DFT results

hexagonal MoSTe (No. 186); r2SCAN+D3(BJ); lattice constant a 3.347 Å; lattice constant c 13.09 Å
ScSe2, ultrathin sheet; HSE06; lattice constant a 3.876 Å; lattice constant b 7.112 Å; height between the outermost atoms 3.250 Å
cubic RhAg7 (No. 225), substitutional Zn on the Ag site (next to 12 Ag), 14.3% Zn doping; r2SCAN; lattice constant a 8.056 Å; mean distance from the doped site to its 12 nearest neighbours 2.848 Å; change in volume per atom -2.428 %
pyroxene SrCoGe2O6; HSE06; lattice constant a 10.28 Å; lattice constant b 9.289 Å; lattice constant c 5.508 Å; density 5.087 g/cm³; mean distance to the nearest neighbour 1.848 Å; β of the conventional cell 105.7 °; vs lab value: a = 10.256, b = 9.297, c = 5.47 Å (300 K, neutron powder diffraction, on the paper's own axes)
orthorhombic YPt5Pd2 (No. 55), substitutional Cu on the Pd site, 1-in-8 replacement; r2SCAN; lattice constant a 5.641 Å; lattice constant b 11.48 Å; lattice constant c 3.988 Å; mean distance from the doped site to its 12 nearest neighbours 2.818 Å; change in volume per atom -0.419 %
stannite Cu2HgSnSe4 (No. 121), substitutional Zn on the Cu site, 1-in-8 replacement; r2SCAN; lattice constant a 5.900 Å; lattice constant c 11.51 Å; mean distance from the doped site to its 4 nearest neighbours 2.484 Å; change in volume per atom 1.473 %
hexagonal La2Zn6Ge3 (No. 189); r2SCAN; lattice constant a 7.677 Å; lattice constant c 4.133 Å; vs lab value: a = 7.709, c = 4.15 Å (diffraction)
Rb2NaCrCl6 (Fm-3m); PBEsol; lattice constant a 10.05 Å; vs lab value: a = 10.1 Å (cubic)